DFT-r2SCAN run on monoclinic SrP₄ [P2₁/c] finished: volume = 25.4 Å³ per atom
GFN1-xTB (tight binding) run on rhombohedral ordered AlP₀.₇₅As₀.₂₅ [R3m], (0001)-plane biaxial strain: -0.5% finished: volume = 21.3 Å³ per atom
DFT-r2SCAN run on tetragonal strontium acetylide [I4/mmm], (100)-plane biaxial strain: +1% finished: volume = 19.4 Å³ per atom [lab value: unstrained SrC2 (I4/mmm): volume = 19.09 Å³/atom (diffraction)]
DFT (LDA) run on trigonal OsNb₂ [P3̄m1] finished: volume = 15.9 Å³ per atom
DFT-HSE06 run on monoclinic WK₂O₂F₄ [C2/m] finished: volume = 15.9 Å³ per atom
SCAN+rVV10 run on rhombohedral WCdCa₂O₆ [R3] finished: volume = 13.1 Å³ per atom
rev-vdW-DF2 run on rhombohedral ordered Si₀.₂₅Ge₀.₇₅ [R3m], (0001)-plane biaxial strain: +1.5% finished: volume = 23.6 Å³ per atom
DFT (LDA) run on rhombohedral Ru₂N [R3̄m], under 8 GPa pressure finished: volume = 10.4 Å³ per atom
DFT-r2SCAN run on rhombohedral IrRbS₂ [R3̄m] finished: volume = 21.1 Å³ per atom
DFT-PBEsol run on tetragonal TaNa₂RbSe₄ [I4̄2m] finished: volume = 31.0 Å³ per atom
SCAN+rVV10 run on trigonal ordered Ta₀.₅Nb₀.₅Mo₂ [P3̄m1] finished: volume = 16.1 Å³ per atom
SevenNet-0 (machine-learned potential) run on trigonal Cu₂Ni₂Ge [P3̄m1] finished: volume = 13.0 Å³ per atom
PET-OMat-S (machine-learned potential) run on TaNb3AsP3 [Cm] finished: volume = 16.5 Å³ per atom
optB88-vdW run on trigonal ZrHf₂SeTe₅ [P3m1], under 2 GPa pressure finished: volume = 28.9 Å³ per atom
DFT-HSE06 run on Pt2CoIn [P4/mmm] finished: volume = 15.7 Å³ per atom
DFT-PBEsol run on tetragonal RuNb₂Ta₂ [I4/mmm] (remark: doubtful: it relaxed to a cell whose proportions differ from the given one's by over 8%) finished: volume = 16.6 Å³ per atom